Task: estimate the PBE result for Sr2HfMnO6 in P4/mmm (remark: not the ground state).
Answer: lattice constant a 4.037 Å, lattice constant c 7.891 Å, density 6.515 g/cm³ and mean distance to the nearest neighbour 2.113 Å

Q: What does PBEsol give for CrGe3La in P63/mmc?
A: The lattice constant a is 6.126 Å, the lattice constant c is 5.651 Å, the density is 7.392 g/cm³, the mean distance to the nearest neighbour is 2.593 Å, the shortest distance from Cr to its first shell of neighbours is 2.472 Å and the longest distance from Cr to its first shell of neighbours is 2.472 Å.
Experimentally, it has a = 6.2, c = 5.766 Å (single crystal, 295 K, single-crystal X-ray diffraction).

Q: What does PBE give for Co2Cu2Hf3Sn4 in C2/m?
A: The lattice constant a is 15.22 Å, the lattice constant b is 4.180 Å, the lattice constant c is 6.730 Å and the β of the conventional cell is 110.3 °.

Task: estimate the r2SCAN result for Al12NbTaTi2 in Pmmm (-1% uniaxial strain along [100]).
Answer: lattice constant a 3.785 Å, lattice constant b 7.676 Å, lattice constant c 8.576 Å, density 4.621 g/cm³, mean distance to the nearest neighbour 2.694 Å and shortest distance from Al to its first shell of neighbours 2.692 Å

Q: What does PBE give for CoCuInSb in Pmn21 (+2.4% biaxial strain in the (001) plane)?
A: The lattice constant a is 4.084 Å, the lattice constant b is 5.224 Å, the lattice constant c is 6.966 Å, the density is 8.024 g/cm³, the mean distance to the nearest neighbour is 2.581 Å and the shortest distance from Sb to its first shell of neighbours is 2.596 Å.

Q: What does rev-vdW-DF2 give for Sb2SnTe4 in R-3m?
A: The lattice constant a is 4.367 Å, the lattice constant c is 41.50 Å, the density is 6.343 g/cm³, the mean distance to the nearest neighbour is 3.084 Å, the shortest distance from Te to its first shell of neighbours is 3.030 Å and the longest distance from Te to its first shell of neighbours is 3.202 Å.
Experimentally, it has a = 4.296, c = 41.542 Å (powder X-ray diffraction at room temperature) and a density of 6.493 g/cm³ (trigonal, calculated from lattice parameters).

Q: What does PBEsol give for AlAs2Ga in P3m1 (+2% biaxial strain in the (0001) plane)?
A: The lattice constant a is 4.091 Å, the lattice constant c is 6.543 Å, the density is 4.317 g/cm³, the mean distance to the nearest neighbour is 2.477 Å, the shortest distance from Ga to its first shell of neighbours is 2.478 Å and the longest distance from Ga to its first shell of neighbours is 2.497 Å.

Task: estimate the LDA result for NaNbO3 in P4/mbm (at 8 GPa).
Answer: lattice constant a 5.299 Å, lattice constant c 3.894 Å, density 4.977 g/cm³, mean distance to the nearest neighbour 2.030 Å and mean distance from the Nb site to its 6 nearest neighbours 1.946 Å
In the lab, NaNbO3 (natroniobite) at ambient pressure shows a density of 4.4 g/cm³ (natural mineral). In the lab, NaNbO3 (phase II, tetragonal, P4/mbm) at ambient pressure shows a = 5.564, c = 3.943 Å (873 K).

Task: estimate the r2SCAN result for Se4TeZn5 in I-4m2.
Answer: lattice constant a 4.078 Å, lattice constant c 28.67 Å, density 5.366 g/cm³ and mean distance to the nearest neighbour 2.480 Å

Task: estimate the PBEsol result for a two-dimensional structure of HfSe4Zr (-1.5% uniaxial strain along a shortest lattice vector).
Answer: lattice constant a 3.677 Å, lattice constant b 6.461 Å, mean distance to the nearest neighbour 2.656 Å, height between the outermost atoms 3.173 Å, shortest distance from Hf to its first shell of neighbours 2.653 Å and longest distance from Hf to its first shell of neighbours 2.658 Å

Q: What does PBE give for Sn3SiGe4 in P-43m?
A: The lattice constant a is 6.052 Å, the density is 5.056 g/cm³, the mean distance to the nearest neighbour is 2.555 Å, the shortest distance from Si to its first shell of neighbours is 2.488 Å and the longest distance from Si to its first shell of neighbours is 2.488 Å.

Q: What does PBE+D3(BJ) give for Hf2Se8VZr in P-3m1 (-2% biaxial strain in the (0001) plane)?
A: The lattice constant a is 3.576 Å, the lattice constant c is 24.07 Å, the density is 7.042 g/cm³, the mean distance to the nearest neighbour is 2.618 Å, the shortest distance from Se to its first shell of neighbours is 2.527 Å and the longest distance from Se to its first shell of neighbours is 2.657 Å.

Task: estimate the r2SCAN result for AlTi3 in P63/mmc (+0.5% uniaxial strain along [0001]).
Answer: lattice constant a 5.745 Å, lattice constant c 4.649 Å, density 4.264 g/cm³, mean distance to the nearest neighbour 2.816 Å, shortest distance from Ti to its first shell of neighbours 2.810 Å and longest distance from Ti to its first shell of neighbours 2.934 Å
As measured, unstrained AlTi3 (D0_19, P63/mmc) has a density of 4.1 g/cm³. As measured, unstrained AlTi3 (P63/mmc) has a = 5.768, c = 4.642 Å (300 K, diffraction).

Q: What does PBEsol give for La3FeAl2O9 in P4/mmm (+1% biaxial strain in the (110) plane)?
A: The lattice constant a is 3.780 Å, the lattice constant c is 11.50 Å, the density is 6.777 g/cm³, the mean distance to the nearest neighbour is 2.045 Å, the shortest distance from Al to its first shell of neighbours is 1.890 Å and the longest distance from Al to its first shell of neighbours is 1.905 Å.

Q: What does PBE give for Ba3Cd2Sb4 in C2/m (+1% uniaxial strain along [010])?
A: The lattice constant a is 18.10 Å, the lattice constant b is 4.982 Å, the lattice constant c is 7.785 Å, the density is 5.736 g/cm³, the mean distance to the nearest neighbour is 3.143 Å and the shortest distance from Ba to its first shell of neighbours is 3.480 Å.
In the lab, Ba3Cd2Sb4 (C2/m) shows a = 17.835, b = 4.867, c = 7.684 Å (120 K, X-ray diffraction, on the paper's own axes).

Q: What does r2SCAN give for WGeSi in Amm2 (+1% uniaxial strain along [010])?
A: The lattice constant a is 9.246 Å, the lattice constant b is 4.671 Å, the lattice constant c is 7.971 Å, the density is 10.98 g/cm³, the mean distance to the nearest neighbour is 2.612 Å and the shortest distance from Ge to its first shell of neighbours is 2.597 Å.

Task: estimate the r2SCAN result for TiNbGe2 in Cmmm (at 5 GPa).
Answer: lattice constant a 3.615 Å, lattice constant b 4.658 Å, lattice constant c 7.530 Å, density 7.491 g/cm³, mean distance to the nearest neighbour 2.590 Å and shortest distance from Ti to its first shell of neighbours 2.570 Å

Q: What does PBEsol give for PdSe in P42/m?
A: The lattice constant a is 6.719 Å, the lattice constant c is 6.920 Å, the density is 7.885 g/cm³, the mean distance to the nearest neighbour is 2.435 Å and the shortest distance from Pd to another atom is 2.430 Å.
In the lab, it shows a = 6.727 Å (B34, PdS type) and a density of 7.8 g/cm³.

Task: estimate the PBE+D3(BJ) result for F2GeN2Si in Cmmm (at 1.5 GPa).
Answer: lattice constant a 5.836 Å, lattice constant b 7.279 Å, lattice constant c 2.836 Å, density 4.596 g/cm³, mean distance to the nearest neighbour 1.873 Å and longest distance from N to its first shell of neighbours 1.812 Å

Q: What does PBEsol give for TiTaW2Mo4 in P4/mmm (+1.5% biaxial strain in the (001) plane)?
A: The lattice constant a is 4.523 Å, the lattice constant c is 6.226 Å, the density is 12.78 g/cm³, the mean distance to the nearest neighbour is 2.743 Å, the shortest distance from Mo to its first shell of neighbours is 2.740 Å and the longest distance from Mo to its first shell of neighbours is 2.750 Å.

Task: estimate the PBE result for a sheet of MoReSe4.
Answer: lattice constant a 3.245 Å, lattice constant b 5.788 Å, mean distance to the nearest neighbour 2.524 Å and height between the outermost atoms 3.574 Å

Q: What does PBEsol give for Ba2TiSnO6 in P4/mmm?
A: The lattice constant a is 5.732 Å, the lattice constant c is 4.073 Å, the density is 6.667 g/cm³, the mean distance to the nearest neighbour is 2.169 Å, the shortest distance from Ba to its first shell of neighbours is 2.866 Å and the longest distance from Ba to its first shell of neighbours is 2.874 Å.

Task: estimate the PBE result for Ag3Ir2LiO6 in C2/m (-2% uniaxial strain along [010]).
Answer: lattice constant a 5.390 Å, lattice constant b 9.067 Å, lattice constant c 6.627 Å, density 8.651 g/cm³, mean distance to the nearest neighbour 2.057 Å and shortest distance from Ag to its first shell of neighbours 2.125 Å
When Ag3Ir2LiO6 (C2/m) is measured, a = 5.275, b = 9.137, c = 6.483 Å (powder XRD, on the paper's own axes).

Task: estimate the PBEsol result for fcc Cu.
Answer: lattice constant a 3.557 Å, density 9.377 g/cm³ and mean distance to the nearest neighbour 2.515 Å
Measurements on it find a = 3.615 Å (fcc, precise measurement) and a density of 8.94 g/cm³ (fcc).